Calculated properties

We ran r²SCAN on O6PdTeTi (P312, no. 149) and found that its volume per atom is 11.8 Å^3/atom.
We ran r²SCAN+rVV10 on Li2TcCl6 (C2/m) and found that its volume per atom is 21.1 Å^3/atom.
When CrISe (Pmmn, no. 59) is calculated with r²SCAN+rVV10, the volume per atom is 27.4 Å^3/atom.
We ran r²SCAN on EuPdZn (Pnma, no. 62) and found that its volume per atom is 20.9 Å^3/atom.
We ran r²SCAN+rVV10 on CsHgS3Sb (Cmc21, no. 36) and found that its volume per atom is 29.1 Å^3/atom.
We ran r²SCAN on As2RbSi2 (C2/m, no. 12) and found that its volume per atom is 25.9 Å^3/atom.
We ran r²SCAN on Cd2Sr (P63/mmc, no. 194) and found that its volume per atom is 27.4 Å^3/atom. In experiments on Cd2Sr (Imma), the volume is 28.46 Å³/atom (diffraction).
When Be3P2 (P-4m2) is calculated with r²SCAN, the volume per atom is 13.1 Å^3/atom.
We ran r²SCAN+U on Bi2NiO6 (P42/mnm) and found that its volume per atom is 12.6 Å^3/atom.
When F6KLuTl2 (Fm-3m, no. 225) is calculated with HSE, the volume per atom is 20.3 Å^3/atom.
We ran r²SCAN+rVV10 on NaP2Ru2 (I4/mmm, no. 139) and found that its volume per atom is 15.3 Å^3/atom.
When RhSc2Si2 (C2/m, no. 12) is calculated with r²SCAN, the volume per atom is 17.0 Å^3/atom.
When CuFe2InTe4 (I-42m, no. 121) is calculated with r²SCAN, the volume per atom is 29.1 Å^3/atom.
When CsFeTe2Ti2 (P4/mmm, no. 123) is calculated with r²SCAN, the volume per atom is 29.2 Å^3/atom.
We ran r²SCAN+rVV10 on RbS2V (C2/c, no. 15) and found that its volume per atom is 27.2 Å^3/atom.
We ran r²SCAN+U on Tl2V2Cl5F (P4/mmm) and found that its volume per atom is 23.0 Å^3/atom.